With r2SCAN, we obtain for cubic ThCo2 (P4332, #212) a volume of 18.4 Å³ per atom.

With r2SCAN, we obtain for tetragonal Co2Pd4P (P4/mmm, #123) a volume of 14.2 Å³ per atom.

Calculations on rhombohedral Mn2GeWO6 (R3, #146) with r2SCAN+U yield a volume of 10.7 Å³ per atom.

With r2SCAN, we obtain for hexagonal RhSF (P63mc, #186) a volume of 16.1 Å³ per atom.

Calculations on orthorhombic ScAlSiO5 (Pna21, #33) with r2SCAN yield a volume of 12.7 Å³ per atom.

Calculations on triclinic Cs4Na2Cu4CoAlF24 (P1, #1) with r2SCAN+U yield a volume of 15.0 Å³ per atom.

With r2SCAN+rVV10, we obtain for rhombohedral Bi2Se3 a volume of 29.1 Å³ per atom. When it is measured, the volume is 28.38 Å³/atom (diffraction).

With r2SCAN+U, we obtain for pseudobrookite Sc2TiO5 a volume of 12.5 Å³ per atom.

Calculations on orthorhombic ZrRu2O5 (Pmn21, #31) with r2SCAN yield a volume of 11.6 Å³ per atom.

Calculations on orthorhombic LuSc3O6 (Ibca, #73) with r2SCAN yield a volume of 12.4 Å³ per atom.

Calculations on orthorhombic Ba2Cu2Se3 (Imm2, #44) with r2SCAN yield a volume of 30.7 Å³ per atom.

With r2SCAN+rVV10, we obtain for monoclinic Sb2TeS2O14 (C2/m, #12) a volume of 13.6 Å³ per atom.

With optB86b-vdW, we obtain for trigonal AuSe2 (P-3m1, #164) a volume of 20.9 Å³ per atom.

Calculations on triclinic Rb2W2O3(O2)4·3H2O (P-1, #2) with r2SCAN yield a volume of 12.3 Å³ per atom.

Calculations on triclinic Ti2CN4 (P-1, #2) with r2SCAN+rVV10 yield a volume of 12.4 Å³ per atom.

Calculations on monoclinic Cu2TiO4 (P2/m, #10) with r2SCAN yield a volume of 10.6 Å³ per atom.

Calculations on orthorhombic KBiRe2O6 (Pmn21, #31) with r2SCAN+rVV10 yield a volume of 12.6 Å³ per atom.

Calculations on triclinic LaNi2O3(NO2) (P-1, #2) with r2SCAN+U yield a volume of 12.5 Å³ per atom.

Calculations on monoclinic AsTeO4Br (P21/m, #11) with r2SCAN+rVV10 yield a volume of 17.3 Å³ per atom.

Calculations on monoclinic Mo4Te3 (C2/m, #12) with r2SCAN+rVV10 yield a volume of 21.8 Å³ per atom.

With r2SCAN+U, we obtain for Sr2MnTc3O9 (Pnma) a volume of 11.9 Å³ per atom.

Calculations on rhombohedral Ta4Nb2Fe7H3 (R32, #155) with r2SCAN yield a volume of 12.4 Å³ per atom.

Calculations on orthorhombic Mg3MnScN4 (Pmc21, #26) with r2SCAN yield a volume of 11.8 Å³ per atom.

With r2SCAN+rVV10, we obtain for Zn4P2S (P42/nmc) a volume of 18.3 Å³ per atom.

Calculations on monoclinic Cu3HgMnSbO6 (C2, #5) with r2SCAN+U yield a volume of 13.7 Å³ per atom.

Calculations on rhombohedral SnMo3SiN5 (R-3m, #166) with r2SCAN+rVV10 yield a volume of 11.4 Å³ per atom.

Calculations on orthorhombic Ni4Pd11ZnSe2 (Pmmm, #47) with r2SCAN yield a volume of 14.9 Å³ per atom.

With r2SCAN, we obtain for rhombohedral Bi2O3 (R3, #146) a volume of 19.1 Å³ per atom. Measurements on Bi2O3 (P-421c) find a volume of 16.91 Å³/atom (diffraction).

With r2SCAN+rVV10, we obtain for Ag2Ge2RuS5 (P1) a volume of 19.5 Å³ per atom.

Calculations on YCoC2 (Amm2) with r2SCAN yield a volume of 11.9 Å³ per atom.

Calculations on cubic MnCo2P (Fm-3m, #225) with r2SCAN yield a volume of 10.9 Å³ per atom.

With r2SCAN+rVV10, we obtain for Sb2SiTe5 (P1) a volume of 32.1 Å³ per atom.